Computed values

Calculations on RaTl (Cmcm) with DFT (r2SCAN) yield a shear modulus G of 10 GPa and a Young modulus of 26 GPa.

With DFT (r2SCAN), we obtain for ZrOsSb (F-43m) a shear modulus G of 57 GPa and a Young modulus of 153 GPa.

Calculations on Mg2Sb3B4F25 (P1, No. 1) with r2SCAN+rVV10 yield a shear modulus G of 12 GPa and a Young modulus of 31 GPa.

Calculations on SnMgTl2Te4 (I-42m, No. 121) with r2SCAN+rVV10 yield a shear modulus G of 15 GPa and a Young modulus of 37 GPa.

With DFT (r2SCAN), we obtain for TaMo (Imma) a shear modulus G of 82 GPa and a Young modulus of 221 GPa.

With r2SCAN+U, we obtain for Mo2Ca3O7 (Cc, No. 9) a shear modulus G of 68 GPa and a Young modulus of 177 GPa.

With DFT (r2SCAN), we obtain for Fe3GaTe2 (P63/mmc) a shear modulus G of 18 GPa and a Young modulus of 45 GPa.

Calculations on GaHf (P4/mmm, No. 123) with DFT (r2SCAN) yield a shear modulus G of 64 GPa and a Young modulus of 163 GPa.

With r2SCAN+rVV10, we obtain for ZnCdHg (Fmmm, No. 69) a shear modulus G of 10 GPa and a Young modulus of 28 GPa.

With DFT (r2SCAN), we obtain for LiGeS2 (R-3m, No. 166) a shear modulus G of 39 GPa and a Young modulus of 96 GPa.

With DFT (r2SCAN), we obtain for Hf5ScC6 (P4/mmm, No. 123) a shear modulus G of 169 GPa and a Young modulus of 408 GPa.

With DFT (r2SCAN), we obtain for Sc3LuLi4C2O4 (R-3m, No. 166) a shear modulus G of 102 GPa and a Young modulus of 244 GPa.

Calculations on NbGaBa2O6 (Fm-3m, No. 225) with DFT (r2SCAN) yield a shear modulus G of 92 GPa and a Young modulus of 234 GPa.

With DFT (r2SCAN), we obtain for AlMo2Nb (Ama2, No. 40) a shear modulus G of 111 GPa and a Young modulus of 283 GPa.

Calculations on MgCaBaTe3 (R3m, No. 160) with DFT (r2SCAN) yield a shear modulus G of 13 GPa and a Young modulus of 35 GPa.

With DFT (r2SCAN), we obtain for ScZnSe (P4/nmm, No. 129) a shear modulus G of 36 GPa and a Young modulus of 92 GPa.

With DFT (r2SCAN), we obtain for La3Ge4Si2N11 (P4bm, No. 100) a shear modulus G of 82 GPa and a Young modulus of 203 GPa.

With DFT (r2SCAN), we obtain for Al2PtLi (Fm-3m, No. 225) a shear modulus G of 69 GPa and a Young modulus of 177 GPa.

With DFT (r2SCAN), we obtain for Y2Ca3As3 (P63/mcm, No. 193) a shear modulus G of 32 GPa and a Young modulus of 81 GPa.

With DFT (r2SCAN), we obtain for half-Heusler CoZrSb a shear modulus G of 86 GPa and a Young modulus of 216 GPa. As measured, CoZrSb (F-43m) has a Young's modulus of 207 GPa (sound velocities).

With DFT (r2SCAN), we obtain for GaZnLa2SiAsO2 (R3m, No. 160) a shear modulus G of 41 GPa and a Young modulus of 107 GPa.

Calculations on GaYb2Si (Amm2, No. 38) with DFT-PBEsol yield a shear modulus G of 40 GPa and a Young modulus of 97 GPa.

Calculations on Sc3N2 (P-3m1, No. 164) with r2SCAN+D4 yield a shear modulus G of 81 GPa and a Young modulus of 202 GPa.

With r2SCAN+rVV10, we obtain for SrCN2 (Pnnm, No. 58) a shear modulus G of 21.6 GPa and a Young modulus of 58 GPa.